First-principles data

We ran r2SCAN+U fit to orders, Monte Carlo on Cs3Co3FeO8 (P-4) (transition: Curie) and found that its Curie temperature from exchange parameters fitted to energies of magnetic configurations is 976 K.

We ran r2SCAN fit to orders, Monte Carlo on spinel Cr2CdSe4 and found that its Curie temperature from exchange parameters fitted to energies of magnetic configurations is 169 K. When it is measured, the Curie temperature is 130 K.

We ran r2SCAN+U fit to orders, Monte Carlo on VTiF6 (R-3, No. 148) (transition: Curie) and found that its Curie temperature from exchange parameters fitted to energies of magnetic configurations is 76 K.

We ran r2SCAN fit to orders, Monte Carlo on NaCr5Se8 (C2/m) and found that its Curie temperature from exchange parameters fitted to energies of magnetic configurations is 156 K.

We ran r2SCAN+U fit to orders, Monte Carlo on SrMnTc2O6 (R3) (transition: Curie) and found that its Curie temperature from exchange parameters fitted to energies of magnetic configurations is 640 K.

We ran r2SCAN+U+rVV10 fit to orders, Monte Carlo on CrVO4H (Pm, No. 6) and found that its Curie temperature from exchange parameters fitted to energies of magnetic configurations is 158 K.

We ran r2SCAN+U fit to orders, Monte Carlo on FeLi3O4 (I-42m, No. 121) (transition: Curie) and found that its Curie temperature from exchange parameters fitted to energies of magnetic configurations is 72 K.

We ran r2SCAN+U fit to orders, Monte Carlo on rhombohedral La2NiMnO6 (R-3) (transition: Curie) and found that its Curie temperature from exchange parameters fitted to energies of magnetic configurations is 260 K. Measurements on La2NiMnO6 (B-site ordered perovskite) find a Curie temperature of 280 K.

When PdCoRb2F6 (Fm-3m, No. 225) (transition: Curie) is calculated with r2SCAN+U fit to orders, Monte Carlo, the Curie temperature from exchange parameters fitted to energies of magnetic configurations is 358 K.

We ran r2SCAN+U+rVV10 fit to orders, Monte Carlo on V3TeBr7 (P1, No. 1) and found that its Curie temperature from exchange parameters fitted to energies of magnetic configurations is 32 K.

We ran r2SCAN+U fit to orders, Monte Carlo on KFeCl4 (I-4) (transition: Curie) and found that its Curie temperature from exchange parameters fitted to energies of magnetic configurations is 2 K.

We ran r2SCAN+rVV10 fit to orders, Monte Carlo on VCrLiSe3 (R-3, No. 148) (transition: Curie) and found that its Curie temperature from exchange parameters fitted to energies of magnetic configurations is 132 K.

When Cr5RbTe6Se2 (C2/m, No. 12) is calculated with r2SCAN fit to orders, Monte Carlo, the Curie temperature from exchange parameters fitted to energies of magnetic configurations is 252 K.

When Mn4F11 (P1, No. 1) (transition: Curie) is calculated with r2SCAN+U+rVV10 fit to orders, Monte Carlo, the Curie temperature from exchange parameters fitted to energies of magnetic configurations is 287 K.

We ran r2SCAN fit to orders, Monte Carlo on Fe3Sr3O8 (Cm, No. 8) (transition: Curie) and found that its Curie temperature from exchange parameters fitted to energies of magnetic configurations is 567 K.

We ran r2SCAN+U fit to orders, Monte Carlo on rhombohedral MnCoLa2O6 (transition: Curie) and found that its Curie temperature from exchange parameters fitted to energies of magnetic configurations is 243 K. Experimentally, MnCoLa2O6 (double perovskite, P21/c) has a Curie temperature of 230 K.